Formula; Space group; System; lab value; Theory; Remark; Result
Ga₂TeSe; R3m, no. 160; -; GaTe0.5Se0.5 (alloy, monoclinic, C2/m): band gap = 1.8 eV (nanostructure, photoluminescence); HSE06@PBE; -; calculated bandgap energy 0.7 eV
SbI₃; -; atomically thin sheet; -; GGA-PBEsol; -; heat of formation -0.6 eV/atom
BaCd₂P₂(112̄0) surface; P3̄m1, no. 164; 8.9 Å thick; bulk BaCd2P2 (P-3m1): band gap = 1.46 eV (powder, photoluminescence); HSE06@PBE; -; calculated lowest direct bandgap 1.346 eV
Ga2AlN3; P3m1; C substituting for N (next to 4 Ga), under +4.5% of biaxial strain in the (0001) plane ({111} on the underlying cubic axes), 1 in 12; -; optB88-vdW; doubtful: it includes the strain energy of another functional's geometry; substitution energy E_sub 3.7 eV
Mg4SnSiGe2O12; P1; -; -; SevenNet-l3i5 (machine-learned potential); -; "G_Hill 48.57 GPa; aggregate Young's modulus Y (VRH) 126.7 GPa; maximum phonon frequency at Γ (simulation cell) 773.5 cm-1; Mg₂SnGeO₆–Mg₂SiGeO₆ mixing energy (Cm endmembers as reference) -24.01 meV atom⁻¹; Poisson's ratio from the Hill-averaged bulk and shear moduli 0.304; polycrystalline longitudinal elastic wave velocity vl 6.395 km s⁻¹"
As₂Se₃; C2/m, no. 12; atomically thin sheet, 2 ML; -; HSE06@PBE; -; ionization potential 5.4 eV
perovskite KMgF₃; Pm3̄m, no. 221; neutral potassium vacancy, calculated in a cell of 40 atoms; -; B3LYP; -; "calculated electronic gap between occupied and empty levels 0.000 eV; net spin magnetization integrated over the cell 1 μB; largest atomic spin magnetic moment 0.042 μB"
MgCo₂(101̄0) surface; P6₃/mmc, no. 194; 12.3 Å thick; -; GGA-PBEsol; -; "DOS within ~0.2 eV of EF 1.055 states/eV per atom; degree of spin polarisation around EF -55.21 %; largest atomic spin magnetic moment 1.588 μB"
PdNiGe₂(100) surface; Pmn2₁, no. 31; 3.5 Å thick; -; MACE-MPA-0 (machine-learned potential); -; surface energy γ 1.0 J/m^2
orthorhombic NiGe(010) surface; Pnma, no. 62; 3.5 Å thick; -; GGA-PBE; -; DOS within ~0.4 eV of EF 0.666 states/eV per atom
Ni3In2Bi2; C2/m; (001) surface, 15.4 Å film; -; SevenNet-0 (machine-learned potential); -; surface energy γ 0.6 J/m^2
ZrN; P63/mmc; (10-10) surface, 5.5 Å film; -; rVV10; -; DOS within ~0.2 eV of EF 0.425 states/eV per atom
h-GaTe; -; atomically thin sheet, 1L; -; PBE+D3; -; heat of formation -0.3 eV/atom
Ge₂SiC; R3m, no. 160; silicon-site manganese, 1 of 7 replaced; -; LDA; -; "DOS within ~0.4 eV of EF 0.179 states/eV per atom; degree of spin polarisation around EF -32.44 %; net spin magnetization integrated over the cell 2.953 μB"
SnC; P6₃mc, no. 186; neutral tin vacancy (site 2 of 2), Sn-rich chemical potentials, 32 atoms per supercell, biaxial ε∥ = +0.8% in (0001); -; r2SCAN+D3(BJ); doubtful: it includes the strain energy of another functional's geometry; formation energy E_f 6.2 eV
brezinaite (Cr₃S₄); -; -; ordered moment = 2.3 μB (monoclinic, for Cr, neutron diffraction); GGA-PBEsol; -; "DOS within ~0.2 eV of EF 0.396 states/eV per atom; degree of spin polarisation around EF 12.48 %; largest atomic spin magnetic moment 3.095 μB"
RbLaF₄(112̄0) surface; R3̄m, no. 166; 4.2 Å thick; -; PBEsol+D3(BJ); -; surface energy γ 0.6 J/m^2
InAl4Sb5; Cm; -; -; PET-OMat-S (machine-learned potential); -; volume 31 A^3/atom
PtSeTe(112̄0) surface; P3m1, no. 156; 3.9 Å thick; -; GGA-PBE; -; EA 4.0 eV
LaCuAl₃(100) surface; I4mm, no. 107; 4.3 Å thick; -; GGA-PBE; -; "average nearest-neighbor distance 2.622 Å; geometric slab thickness excluding atomic radii 2.351 Å; minimum distance between any two atoms 2.451 Å"
TaW₃Si₈; Cmmm, no. 65; -; -; GGA-PBEsol; -; "unit cell dimension a 4.557 Å; cell parameter along the b axis 7.903 Å; c 9.099 Å; ρ_calc 9.700 g/cm³; average nearest-neighbor distance 2.618 Å; minimum distance between any two atoms 2.607 Å"
Ga₂AlPAs₂(112̄0) surface; P3m1, no. 156; 4.0 Å thick; -; PBE0@PBE; -; EA 3.0 eV
beta-Si₃N₄; -; neutral nitrogen vacancy (site 2 of 2), calculated in a cell of 42 atoms; -; GGA-PBEsol; -; "mean outward NN displacement Δr around the defect -0.095 Å; largest displacement magnitude among host-lattice atoms 0.218 Å"
WSiGe(010) surface; Cmmm, no. 65; 11.9 Å thick; -; LDA; -; DOS within ~0.2 eV of EF 0.449 states/eV per atom
InGa₂Al₂As₅; R3m, no. 160; arsenic-site tin (next to 4 Al), 1 of 20 replaced; -; GGA-PBE; doubtful; "net spin magnetization integrated over the cell 0.478 μB; largest atomic spin magnetic moment 0.188 μB"
HgZnTe₂; R3m, no. 160; zinc-site antimony, 1 of 7 replaced; -; LDA; doubtful; substitution energy E_sub 1.9 eV
Ga₄SeS₃; P3m1, no. 156; neutral sulfur vacancy (site 2 of 3), (0001) biaxial strain ε = -2.4%, 32-atom cell, relative to the pure elements; -; PET-OMat-S+D3(BJ) (machine-learned potential); -; formation energy E_f 2.9 eV
MoP(112̄0) surface; P6̄m2, no. 187; 6.4 Å thick; -; SevenNet-0 (machine-learned potential); -; surface energy γ 1.5 J/m^2
Cu₂In₂STeSe₂; C2, no. 5; -; -; GGA-PBE; -; "avg. distance from Se to its 4 NNs 2.566 Å; avg. distance from Te to its 4 NNs 2.705 Å"
MoSeS; C2/m, no. 12; atomically thin sheet, 2 ML; -; HSE06@PBE; -; ionization potential 5.4 eV
TiGe₃N₄O₂; P1, no. 1; -; -; MACE-MPA-0 (machine-learned potential); -; volume 15 A^3/atom
Ag₂CdO₄; I4₁/amd, no. 141; neutral silver vacancy, vs. pure elements, 28 atoms/cell; -; GGA-PBE; -; formation energy E_f 3.8 eV